Simulation summary

compound  space group  measured  theory  volume [Å³/atom]
HgZn2Se2Te  P3m1  -  MACE-MPA-0 (machine-learned potential)  28
Pb4SnSe2Te3  No. 8  -  r²SCAN  32
KAuC2  No. 131  -  GGA-PBEsol  24
LaYBC2  No. 107  -  r2SCAN+SOC  16
LaSc3As4Te4  No. 6  -  GGA-PBEsol  23
MgCu2SiSe3Te  No. 8  -  r²SCAN  23
Mg2ZnNiF8  P-1  -  GGA-PBEsol  11
HfTiNi8  No. 83  -  LDA  11
FrLiHgSe2  No. 119  -  r²SCAN  30
CaScB4  No. 191  -  r²SCAN  11
LaSn  No. 11  -  vdW-DF3-opt1  31
Cd4HgSeTe4  No. 44  -  PET-MAD-S 1.6 (machine-learned potential)  34
TiMo3  No. 225  -  r²SCAN  16
CdPbAsP  No. 9  -  GGA-PBEsol  28
In2GaAl2P3Sb2  C2  -  r²SCAN  26
Cd4HgTeSSe3  No. 6  -  r²SCAN  29
VSCl  No. 12  -  rVV10  19
Ca4Ag2Ga  No. 166  -  GGA-PBEsol  27
Au3Ag2Zn2  No. 12  -  GGA-PBEsol  16
NiAgCu2  No. 166  -  EAM (force field)  13
Cs2TaVCl12  P2/m  -  MACE-MPA-0 (machine-learned potential)  35
Mn4OsGe  No. 65  -  r²SCAN  14
Fe3Ni3Pt  No. 107  -  r²SCAN  12
B2CS  No. 122  -  MACE-MPA-0 (machine-learned potential)  9
Co4Pd5Ni4  No. 87  -  GGA-PBEsol  12
Ta2CoSi2  No. 71  -  PET-OMat-S (machine-learned potential)  14
Sr2Pd2SiGe5  No. 38  -  GGA-PBEsol  20
HfCoSi  No. 62  -  SevenNet-0 (machine-learned potential)  14
Mg2Cd2Te3Se  No. 5  -  HSE  33
Bi2In2Ga2Se9  No. 12  -  HSE06+D3  26
Hf2PdSi2  No. 71  -  r²SCAN  16
LiAlSi2O6  No. 21  LiAlSi2O6 (C2/c): volume 9.73 Å³/atom (293 K, diffraction)  GGA-PBEsol  13